NaBaIn3P4 (space group P-43m) by PBE+D4 -> ΔHf -0.22 eV atom⁻¹
TaV3N4 (space group R-3m), at 1.5 GPa by PBEsol -> volume per atom 9.0 Å³/atom
zincblende GaN (space group F-43m) by LDA -> computed energy band gap 1.96 eV [experiment: band gap 3.28 eV]
PbAl2ZrO6 (space group R32) by SCAN -> computed minimum direct band gap 3.133 eV
ScGaN2 (space group Pna21) by PBEsol -> D_calc 4.689 g/cc, nearest-neighbor distance averaged over all atoms 1.979 Å, a-axis length 5.804 Å, lattice parameter b 6.800 Å, cell length c 5.121 Å, minimum Ga–neighbor distance d_min 1.938 Å
K2CuCl4 (space group P4/mmm), on the lattice of K2PdCl4 by optB88-vdW -> net magnetization 0.14 μ_B/atom
KLaRu2Se6 (space group P4/mmm) by PBE -> volume per atom 24.2 Å³/atom
rocksalt HfN (space group Fm-3m), +2.25% biaxial strain in the (001) plane by PBE+rVV10L -> volume per atom 12.0 Å³/atom [experiment: unstrained HfN (Fm-3m): volume 11.53 Å³/atom (diffraction)]